Simulation summary

Experiment gives Ni2MnIn (Fm-3m) a volume of 14.01 Å³/atom (diffraction). PET-OMat-S (machine-learned potential) predicts that Ni2MnIn in Fm-3m has an atomic volume of 13.8 Å^3/atom.
PET-OMAD-S (machine-learned potential) predicts that Ag3Cu3Sn2 in Pmm2 (+1% biaxial strain in the (001) plane) has an atomic volume of 16.2 Å^3/atom.
TPSS gives ScAgO3 in P63cm (at 4 GPa) an atomic volume of 12.2 Å^3/atom.
PBE gives Bi2 O1 Si2 in I4/mmm an atomic volume of 30.7 Å^3/atom.
rev-vdW-DF2 predicts that C3 Ge3 Pb2 Si4 in P3m1 has an atomic volume of 17.9 Å^3/atom.
When Sr2TiO4 (I4/mmm) at ambient pressure is measured, the volume is 13.58 Å³/atom (diffraction). PBEsol gives Ruddlesden-Popper Sr2TiO4 in I4/mmm (under an applied pressure of 6 GPa) an atomic volume of 12.9 Å^3/atom.
When ZrSiO4 (I41/amd) is measured, the volume is 10.93 Å³/atom (diffraction). PBE predicts that ZrSiO4 in C2 has an atomic volume of 23.7 Å^3/atom.
SevenNet-l3i5 (machine-learned potential) gives ordered In0.4Ga0.6Sb in R3m an atomic volume of 32.7 Å^3/atom.
PBEsol predicts that Be1 Cd1 Se3 Zn1 in P3m1 has an atomic volume of 22.3 Å^3/atom.
Experiment gives PtAl2 (Fm-3m) a volume of 17.20 Å³/atom (diffraction). PBE predicts that fluorite-type PtAl2 has an atomic volume of 17.7 Å^3/atom.
rigid-ion Morse (force field) gives Ca2 O6 Sn1 Ti1 in Pmm2 (under an applied pressure of 4 GPa) (remark: doubtful) an atomic volume of 11.9 Å^3/atom.
PBE+D3 gives Li2 N2 O3 S3 in C2 (under uniaxial strain of +2% in the [100] direction) an atomic volume of 13.9 Å^3/atom.
LDA gives Sr2HfRuO6 in C2/m an atomic volume of 12.3 Å^3/atom.
PBE gives LiAg3Cl2Br2 in P4mm (+2% uniaxial strain along [100]) an atomic volume of 23.0 Å^3/atom.
PBEsol predicts that Ge2SeTe in R-3m has an atomic volume of 23.4 Å^3/atom.
PET-OMat-S (machine-learned potential) gives ordered Cd0.5Zn0.5Se in P3m1 an atomic volume of 26.7 Å^3/atom.